{"compound": "TlAsSe2", "space_group": "P2_1/c, no. 14", "method": "BEEF-vdW", "remark": "it relaxed far from the starting structure", "a [angstrom]": 6.565, "lattice parameter b [angstrom]": 25.274, "lattice parameter c [angstrom]": 13.182, "beta [deg]": 109.74}
{"compound": "MgO", "space_group": "Fm-3m, no. 225", "method": "revPBE", "compression modulus [GPa]": 141, "lab value": "bulk modulus = 162 GPa (300 K)"}
{"compound": "wolframite InTaO4", "space_group": "P2/c, no. 13", "system": "on the r2SCAN structure", "method": "r²SCAN0", "calculated minimum direct energy gap [eV]": 6.65}
{"compound": "D023 ZrAl3", "space_group": "I4/mmm, no. 139", "method": "HSE06+D3", "atomic volume [Å3/atom]": 16.4, "lab value": "volume = 17.34 Å³/atom (diffraction)"}
{"compound": "Ga2SnGeS6", "space_group": "Fdd2, no. 43", "method": "vdW-DF2", "a [angstrom]": 7.511, "lattice parameter b [angstrom]": 47.291, "lattice parameter c [angstrom]": 11.981, "lab value": "a = 7.229, b = 45.366, c = 11.607 Å (298 K, diffraction, on the paper's own axes)"}
{"compound": "orthorhombic BaBr2", "system": "on the r2SCAN+rVV10 structure", "method": "HSE", "calculated energy band gap [eV]": 5.34}
{"compound": "TlGaTe2", "space_group": "I4/mcm, no. 140", "method": "HSE06+D3", "calculated energy band gap [eV]": 0.62, "lab value": "band gap = 1.2 eV (indirect)"}
{"compound": "Cd4P2I3", "space_group": "Pbca, no. 61", "method": "r²SCAN", "atomic volume [Å3/atom]": 29.5, "lab value": "volume = 28.83 Å³/atom (diffraction)"}
{"compound": "zircon-type ErPO4", "method": "LDA", "formation energy [eV/atom]": -3.44, "lab value": "formation enthalpy = -1985 kJ/mol (powder, 298 K, oxide-melt drop solution calorimetry)"}
{"compound": "CuV2S4", "space_group": "Fd-3m, no. 227", "method": "revPBE+D3", "longitudinal wave velocity vl [km s⁻¹]": 5.84, "transverse sound velocity vt [km s⁻¹]": 2.74, "Debye temperature (ΘD) [K]": 364}
{"compound": "NiWO4", "space_group": "P2/c, no. 13", "method": "BLYP", "atomic volume [Å3/atom]": 11.3, "lab value": "volume = 10.65 Å³/atom (diffraction)"}
{"compound": "tetragonal Mn2Sb", "space_group": "P4/nmm", "method": "HSE06+D3", "remark": "D3 may have made this false", "spin moment at the Mn site [μB]": 4.50, "lab value": "ordered moment = 3.87 μB (Cu2Sb type, for Mn, Mn II site)"}
{"compound": "LiGdF4", "space_group": "I4_1/a, no. 88", "method": "optB88-vdW", "isotropic modulus of rigidity [GPa]": 30.7, "E (polycrystalline average) [GPa]": 81.8, "polycrystalline Poisson's ratio ν": 0.332, "C11 [GPa]": 113, "C12 [GPa]": 54.9, "C13 [GPa]": 62.3}
{"compound": "AlB2-type TaB2", "space_group": "P6/mmm", "method": "LAK", "formation energy [eV/atom]": -0.65, "lab value": "formation enthalpy = -209.2 kJ/mol, or -0.7227 eV/atom (hexagonal, 298 K)"}
{"compound": "B1 RbI", "method": "rev-vdW-DF2", "longitudinal wave velocity vl [km s⁻¹]": 2.32, "transverse sound velocity vt [km s⁻¹]": 1.26, "Debye temperature (ΘD) [K]": 105, "lab value": "longitudinal speed of sound = 2.245 km/s (298 K), transverse speed of sound = 1.16 km/s (B1, polycrystal), Debye temperature = 100.8 K (rock salt, from elastic constants)"}
{"compound": "CsInTe2", "space_group": "C2/c", "method": "PBE+D3", "remark": "it relaxed far from the starting structure", "a [angstrom]": 12.386, "lattice parameter b [angstrom]": 12.385, "lattice parameter c [angstrom]": 17.905, "beta [deg]": 96.98}